{"compound": "Lu2Ge2O7(110)", "space_group": "C2/m, #12", "system": "10.7 Å film", "method": "HLE16", "VBM depth below vacuum [eV]": 8.30}
{"compound": "CuGeO3", "space_group": "C2/m, #12", "system": "atomically thin sheet, 2 layers", "method": "DFT (r2SCAN)", "remark": "not the ground state", "VBM depth below vacuum [eV]": 6.87}
{"compound": "potassium scandium sulfide KScS2", "space_group": "R-3m, #166", "system": "(11-20) facet, 3.8 Å film", "method": "HISS", "VBM depth below vacuum [eV]": 6.31}
{"compound": "MgZrN2", "space_group": "I41/amd", "system": "(110) surface, 7.9 Å film", "method": "r2SCAN+rVV10", "VBM depth below vacuum [eV]": 3.83}
{"compound": "cadmium sulfide CdS", "space_group": "P42/mnm, #136", "system": "(100) facet, 10.6 Å film", "method": "DFT-LDA", "VBM depth below vacuum [eV]": 6.14, "measured": "CdS (P63mc): ionisation energy 7.26 eV (photoemission)"}
{"compound": "ordered InP0.75As0.25(11-20)", "space_group": "R3m, #160", "system": "10.5 Å film", "method": "hybrid DFT (HSE06)", "VBM depth below vacuum [eV]": 5.49}
{"compound": "silver gold sulfide Ag3AuS2", "space_group": "Ibam, #72", "system": "(010) facet, 19.0 Å film", "method": "HSE12+SOC", "VBM depth below vacuum [eV]": 5.28}
{"compound": "beryllium mercury sulfide BeHgS2", "space_group": "Pmn21, #31", "system": "(010) facet, 22.9 Å film", "method": "DFT (PBEsol)", "VBM depth below vacuum [eV]": 5.47}
{"compound": "TiSiC2(110)", "space_group": "Pmc21, #26", "system": "11.4 Å film", "method": "SCAN", "VBM depth below vacuum [eV]": 4.45}
{"compound": "Pb2Sn2S3Se(110)", "space_group": "P4mm, #99", "system": "11.7 Å film", "method": "DFT (r2SCAN)", "VBM depth below vacuum [eV]": 4.48}
{"compound": "calcium mercury oxide CaHgO2", "space_group": "P63/mmc, #194", "system": "(11-20) facet, 8.9 Å film", "method": "r2SCAN+D3(BJ)-ATM", "VBM depth below vacuum [eV]": 4.81}
{"compound": "zinc-blende BeO(110)", "system": "13.4 Å film", "method": "rMGGAC", "VBM depth below vacuum [eV]": 7.68}